We ran DFT (PBE) on Ti2FeRh5B2 (space group #127) and found that its unit cell dimension a is 9.056 angstrom and its c lattice constant is 3.101 angstrom. As measured, Ti2FeRh5B2 (P4/mbm) has a = 9.083, c = 3.013 Å (298 K).
We ran DFT (PBE) on AgAuCd2Bi2 (space group #160) and found that its unit cell dimension a is 4.831 angstrom, its c lattice constant is 23.58 angstrom, its ρ is 9.907 g/cc, its average nearest-neighbor distance is 2.952 angstrom, its min. Au–1NN distance is 2.952 angstrom and its longest Au–neighbour distance in the first coordination sphere is 2.958 angstrom.
When CdZn2S3 (space group #156) (biaxially strained by +1.2% in the (0001) plane) is calculated with DFT (PBE), the unit cell dimension a is 3.999 angstrom, the c lattice constant is 9.709 angstrom, the ρ is 4.190 g/cc, the average nearest-neighbor distance is 2.391 angstrom, the min. S–1NN distance is 2.348 angstrom and the longest S–neighbour distance in the first coordination sphere is 2.557 angstrom.
We ran DFT (PBE) on rocksalt neodymium monosulfide and found that its unit cell dimension a is 5.783 angstrom, its ρ is 6.055 g/cc, its average nearest-neighbor distance is 2.892 angstrom, its min. Nd–1NN distance is 2.892 angstrom and its longest Nd–neighbour distance in the first coordination sphere is 2.892 angstrom. As measured, it has a = 5.69 Å (NaCl type) and a density of 6.23 g/cm³ (x-ray).
We ran DFT (PBE) on YIn2AlN4 (space group #139) (at a pressure of 8 GPa) and found that its unit cell dimension a is 4.650 angstrom, its c lattice constant is 8.865 angstrom, its ρ is 6.957 g/cc, its average nearest-neighbor distance is 2.141 angstrom, its min. Y–1NN distance is 2.325 angstrom and its longest Y–neighbour distance in the first coordination sphere is 2.452 angstrom.
We ran r2SCAN meta-GGA on Nb2CAs MAX phase (biaxially strained by +1.5% in the (0001) plane) and found that its unit cell dimension a is 3.394 angstrom, its c lattice constant is 11.73 angstrom, its ρ is 7.738 g/cc, its average nearest-neighbor distance is 2.357 angstrom, its min. As–1NN distance is 2.682 angstrom and its longest As–neighbour distance in the first coordination sphere is 2.682 angstrom. Experiment gives unstrained Nb2CAs (P63/mmc) a = 3.322, c = 11.911 Å (293 K, powder XRD) and a density of 8.05 g/cm³.
We ran PBE+D3(BJ) on ZrMo3Se3Te5 (space group Pm) and found that its unit cell dimension a is 6.391 angstrom, its cell parameter along the b axis is 3.362 angstrom, its c lattice constant is 13.05 angstrom, its ρ is 7.476 g/cc, its average nearest-neighbor distance is 2.647 angstrom and its angle between the a and c axes of the conventional cell is 96.41 degrees.
We ran DFT (PBEsol) on GeSiO4 (space group #216) and found that its unit cell dimension a is 7.684 angstrom, its ρ is 2.412 g/cc and its average nearest-neighbor distance is 1.628 angstrom.
When VPtTe4 (space group P2/m) is calculated with DFT (PBEsol), the unit cell dimension a is 5.699 angstrom, the cell parameter along the b axis is 3.828 angstrom, the c lattice constant is 6.847 angstrom, the ρ is 8.410 g/cc, the average nearest-neighbor distance is 2.684 angstrom and the angle between the a and c axes of the conventional cell is 91.02 degrees.
We ran DFT (PBE) on Mn4Hf2Si3Ge (space group #28) and found that its unit cell dimension a is 5.089 angstrom, its cell parameter along the b axis is 7.157 angstrom and its c lattice constant is 7.567 angstrom.
When InB5P6 (space group #189) (at a pressure of 2 GPa) is calculated with PBE+D3(BJ), the unit cell dimension a is 5.822 angstrom, the c lattice constant is 6.597 angstrom, the ρ is 3.042 g/cc, the average nearest-neighbor distance is 1.905 angstrom and the ⟨d⟩ from the In site to its 3 NNs is 2.297 angstrom.
We ran DFT (PBE) on MoCr22C6 (space group Fm-3m) and found that its unit cell dimension a is 10.59 angstrom.